Benchmark for In4Se3 (Pnnm)

Young's modulus: measured: 47 GPa (ultrasonic pulse-echo) | calculated: r²SCAN 41 GPa; r2SCAN+rVV10 47 GPa; GGA-PBEsol 46 GPa
Mean speed of sound: measured: 2.01 km/s (ultrasonic pulse-echo) | calculated: r2SCAN+rVV10 1.95 km/s; r²SCAN 1.85 km/s